Simulation summary

compound, space group, system, theory, remark, result, measured
tungsten molybdenum nitride W4MoN5, "P-6m2, no. 187", +3% uniaxial strain along [0001], PBEsol, -, density of states within about 0.2 eV of the Fermi energy 0.567 states/eV per atom; E_strained − E_unstrained 15.27 meV atom⁻¹; applied uniaxial stress (σ > 0 for tension) 16.12 GPa, -
normal spinel iron orthotitanate, -, -, PBE, -, cell parameter a 8.524 angstrom; calculated density 4.795 g/cm^3; mean nearest-neighbour distance 1.932 angstrom, "a = 8.521 Å (spinel), density = 4.775 g/cm³ (spinel, X-ray)"
alpha-quartz GeO2, P3221, -, PBEsol, without LO-TO splitting, highest-frequency Γ mode without LO–TO splitting 903 cm^-1, highest zone-centre phonon = 960 cm⁻¹ (Raman)
TaSiC2, "R3m, no. 160", -, r2SCAN+rVV10, -, density of states within about 0.2 eV of the Fermi energy 0.364 states/eV per atom; mean Fermi speed 3.782 10⁵ m/s, -
Cd4Sn2Se3Te3, "P3m1, no. 156", -, PET-OMAD-S (machine-learned potential), -, enthalpy of formation -0.31 eV/atom, -
WZ gallium arsenide, -, -, SevenNet-0 (machine-learned potential), -, bulk modulus 58 GPa, GaAs (F-43m): bulk modulus = 75.3 GPa (293 K)
SiGe, "Ama2, no. 40", "+1.6% uniaxial strain along [100], other dimensions held", LDA, without LO-TO splitting, highest-frequency Γ mode without LO–TO splitting 472 cm^-1, "Si0.5Ge0.5 (diamond-type random alloy, Fd-3m): highest zone-centre phonon = 490 cm⁻¹ (film, 300 K, Raman scattering)"
LaBa2SbO6, "C2/m, no. 12", -, r2SCAN, -, shortest interatomic distance involving La 2.365 angstrom, -
zirconium ditelluride, "P-3m1, no. 164", -, PBE+D3(BJ), -, cell parameter a 3.878 angstrom; c-axis lattice parameter 6.543 angstrom; calculated density 6.751 g/cm^3; mean nearest-neighbour distance 2.887 angstrom, "a = 3.95, c = 6.63 Å (octahedral, metal-rich sample), density = 6.38 g/cm³"
intermetallic Fe4CoPdNi2, "P4/mmm, no. 123", -, PBE, -, enthalpy of formation 0.07 eV/atom, -
α-mercuric iodide, "P42/nmc, no. 137", -, rVV10, -, bulk modulus 17 GPa, "bulk modulus = 14.83 GPa (tetragonal, 293 K, isothermal, Hill average from single-crystal constants, ultrasonic pulse)"
Cs2LaTa2O8, P4/mmm, +0.8% uniaxial strain along [100], MACE-MPA-0 (machine-learned potential), -, V/N 18.1 Å³ per atom, -
lithium tantalum niobium oxide Li2TaNbO6, "R-3, no. 148", -0.8% biaxial strain in the (0001) plane, SevenNet-l3i5 (machine-learned potential), -, V/N 10.9 Å³ per atom, -
CaCu5-type lanthanum pentanickel, -, -, r2SCAN, -, density of states within about 0.2 eV of the Fermi energy 0.711 states/eV per atom; spin polarisation of the electronic states near the Fermi level -56.63 %; max. atomic spin moment ms 0.435 Bohr magnetons, -
W2MoCrN4, P-3m1, -, LDA, doubtful, enthalpy of formation -1.01 eV/atom, -
intermetallic WV2, "Fd-3m, no. 227", on the lattice of TaV2, PBE, -, calculated band gap Eg 0.00 eV, -
lead hafnium ruthenium oxide Pb2HfRuO6, "P4/mmm, no. 123", at 5 GPa, PBE, -, V/N 13.1 Å³ per atom, -
magnesium cadmium copper oxide Mg3CdCu4O8, "Amm2, no. 38", -, SevenNet-0 (machine-learned potential), -, bulk modulus 92 GPa, -
intermetallic Fe3Co4Ni5, "P2/m, no. 10", +1.5% shear strain between [001] and [010], MEAM (force field), -, E_strained − E_unstrained 0.897 meV atom⁻¹; τ 1.701 GPa, -
In5GaSe6, -, "sheet, +2.4% biaxial strain in its plane", LDA, doubtful, conduction band minimum below the vacuum level 4.76 eV, -
SnZn2GeO6, "R3, no. 146", -, MACE-MPA-0+D3(BJ) (machine-learned potential), -, GH 86.13 GPa; polycrystalline Young's modulus (Hill) 224.9 GPa; C11 337.7 GPa; C12 152.2 GPa; C13 124.4 GPa; C33 273.5 GPa, -
intermetallic Cd3In, "Pm-3m, no. 221", -, PBEsol, -, density of states within about 0.2 eV of the Fermi energy 0.336 states/eV per atom; mean Fermi speed 14.40 10⁵ m/s, -
tetragonal bismuth ferrite, -, -, PBE, not the ground state, V/N 14.0 Å³ per atom, "BiFeO3 (R3c): volume = 12.47 Å³/atom (295 K, diffraction)"
barium tin zirconium oxide BaSnZr2O6, "P4/mmm, no. 123", -, MACE-MPA-0 (machine-learned potential), -, V/N 15.1 Å³ per atom, -
hcp Re, P63/mmc, +3% biaxial strain in the (11-20) plane, EAM (force field), -, V/N 15.2 Å³ per atom, unstrained Re (P63/mmc): volume = 14.71 Å³/atom (diffraction)
strontium hexaboride, "Pm-3m, no. 221", -, PBEsol, -, calculated band gap Eg 0.00 eV, "band gap = 1.15 eV (cubic hexaboride, single crystal, ARPES)"
elpasolite cesium sodium yttrium chloride, -, -, PBE0@PBE, -, calculated band gap Eg 7.43 eV, -
intermetallic NbWAl10, "P312, no. 149", "+1.5% biaxial strain in the (0001) plane, other dimensions held", revTPSS, doubtful, density of states within about 0.4 eV of the Fermi energy 0.316 states/eV per atom, -
intermetallic CoCu, "Pmm2, no. 25", +1.5% biaxial strain in the (001) plane, LAK, -, density of states within about 0.2 eV of the Fermi energy 0.621 states/eV per atom; spin polarisation of the electronic states near the Fermi level -56.14 %; max. atomic spin moment ms 1.994 Bohr magnetons, -
SbAlO3, "R3m, no. 160", -, MACE-MPA-0 (machine-learned potential), -, V/N 12.1 Å³ per atom, -
barium gold phosphide BaAu4P2, "R-3m, no. 166", -, PET-OMAD-S (machine-learned potential), -, enthalpy of formation -0.30 eV/atom, -
Fe2BSb, P21, +2.25% biaxial strain in the (001) plane, PBE, -, density of states within about 0.2 eV of the Fermi energy 0.645 states/eV per atom; spin polarisation of the electronic states near the Fermi level -38.48 %; max. atomic spin moment ms 2.323 Bohr magnetons; E_strained − E_unstrained 7.810 meV atom⁻¹; average in-plane stress (σxx + σyy)/2 (tensile > 0) 3.989 GPa, -